[SevenNet-0 (machine-learned potential)] Ag1 Au1 Cu8 (P2/m): formation energy = 0.1 eV/atom
[SevenNet-0+D3(BJ) (machine-learned potential)] F1 Lu1 O3 Sr2 (P4/nmm): formation energy = -3.4 eV/atom
[MS1] Mo1 Ni1 Ti2 (P4/mmm): formation energy = -0.3 eV/atom
[r²SCAN] Hf2RhAu3 (P4mm): formation energy = -0.7 eV/atom
[mBEEF] Sb3 Te4 (R-3m) (remark: doubtful: it includes the strain energy of another functional's geometry): formation energy = 0.0 eV/atom
[r2SCAN+SOC] Ge1 La4 P1 Te2 (Imma), Imma order with 62% unlike pairs (remark: doubtful: it includes the strain energy of another functional's geometry): formation energy = -1.7 eV/atom
[RPA@r2SCAN] NbInF3 (Pm-3m): formation energy = -1.8 eV/atom
[N12] ordered ZrTe0.5Se0.5 (P-1) (remark: doubtful: it includes the strain energy of another functional's geometry): formation energy = -1.1 eV/atom
[MACE-MPA-0 (machine-learned potential)] Ag2InO4 (I41/a): formation energy = -0.7 eV/atom
[vdW-DF-cx] Al2 As5 In4 N1 (P3m1) (remark: doubtful: it includes the strain energy of another functional's geometry): formation energy = -0.2 eV/atom
[AM05] AgBiF4 (Pmn21) (remark: doubtful: it includes the strain energy of another functional's geometry): formation energy = -1.9 eV/atom
[PET-OMat-S+D3(BJ) (machine-learned potential)] Ga1 In3 Se3 Te1 (R3m): formation energy = -0.4 eV/atom
[r²SCAN] TiW2CrCo8 (P3m1): formation energy = 0.0 eV/atom
[LAK] Al1 Cd2 Cu1 Te4 (I-42m) (remark: doubtful: it includes the strain energy of another functional's geometry): formation energy = -0.5 eV/atom
[SevenNet-0 (machine-learned potential)] Mn5 Ru1 (Amm2): formation energy = 0.0 eV/atom
[HSE06] Fe2In (P-3m1): formation energy = 0.1 eV/atom
[LDA] As1 S2 (Pa-3) (remark: doubtful: it includes the strain energy of another functional's geometry): formation energy = 0.1 eV/atom
[HSE06] Ga2 Li2 Se3 Te1 (C2): formation energy = -1.0 eV/atom
[HSE06] Ge3Si4 (R-3m) (remark: doubtful: it includes the strain energy of another functional's geometry): formation energy = 0.5 eV/atom
[MACE-MPA-0+D3(BJ) (machine-learned potential)] perovskite magnesium metagermanate (Pnma): formation energy = -2.3 eV/atom [experiment: MgGeO3 (phase not stated): formation enthalpy -1208.3 kJ/mol (298 K)]
[HSE06] Ba3CaSn2O8 (P-3m1): formation energy = -2.4 eV/atom
[BLYP] V2AlC MAX phase (P63/mmc) (remark: doubtful: it includes the strain energy of another functional's geometry): formation energy = -0.5 eV/atom [experiment: formation enthalpy -188 kJ/mol (give or take 0.037, at 298 K, from a reaction's equilibrium temperature)]
[HSE06] Br1 Cl2 I1 Pt1 Rb2 (Amm2): formation energy = -1.4 eV/atom
[LDA] Ag2 Ba1 F8 Ir1 (P2/m) (remark: doubtful: it includes the strain energy of another functional's geometry): formation energy = -2.2 eV/atom
[MS0] Sc3InSe3S3 (R3) (remark: doubtful: it includes the strain energy of another functional's geometry): formation energy = -1.6 eV/atom
[HSE06] Ag1 Al1 Ge1 O4 (I-4), I-4 order with 33% unlike pairs: formation energy = -1.9 eV/atom
[HSE06] Ag2 Au1 Cu4 In2 (C2/m): formation energy = -0.1 eV/atom
[PET-MAD-S 1.6+D3(BJ) (machine-learned potential)] Fr2KI3 (P-3m1), P3m1 order with 33% unlike pairs: formation energy = -1.9 eV/atom
[TM] In3 Sc4 Te1 (Cmmm) (remark: doubtful: it includes the strain energy of another functional's geometry): formation energy = -0.4 eV/atom
[MACE-MPA-0 (machine-learned potential)] U1 V2 (P6/mmm) (remark: doubtful: it relaxed to a cell whose proportions differ from the given one's by over 8%): formation energy = 0.4 eV/atom
[HSE06] Ni2 Ta3 (I4/mmm) (remark: doubtful: it includes the strain energy of another functional's geometry): formation energy = -0.2 eV/atom
[WC] F6 Na1 Rh1 (R-3) (remark: doubtful: it includes the strain energy of another functional's geometry): formation energy = -1.9 eV/atom